Calculated properties

Within r²SCAN, Zr3Pt4Zn2 [C2/m, monoclinic] is found to have a mean interband ε2 from 800 to 2500 nm of 40. Rb2MnBr5 [I4mm, tetragonal] was studied in r²SCAN+U+rVV10, where its other spins edge below the valence band top equals 0.35 eV and its other spins edge above the conduction band bottom equals 2.74 eV. Experimentally, C3H12CuN2O9S (P-1) has a volume of 9.24 Å³/atom (120 K, diffraction). C3H12CuN2O9S [P-1, triclinic] was studied in r²SCAN+rVV10, where its volume equals 9.0 Å³ per atom. YZrIn2 [Pmmm, orthorhombic] was studied in r²SCAN, where its mean spins with what they induce (Y) equals 0.48 μB and its mean spins with what they induce (Zr) equals 0.42 μB. Within r²SCAN, Ti2NiZn2 [P4/nmm, tetragonal] is found to have an electrons outside the atoms per formula unit of 0.09. Within r²SCAN, Sr2Rh2Si [C2/c, monoclinic] is found to have an interband ε2 (3 eV) of 8.8 and an interband ε2 (5 eV) of 4.6. Within r²SCAN+rVV10, Rb3PaU3Te8 [R-3m] is found to have a volume of 41.0 Å³ per atom. Within HSE, CsPH2 [Imm2, orthorhombic] is found to have a computed band gap of 2.75 eV.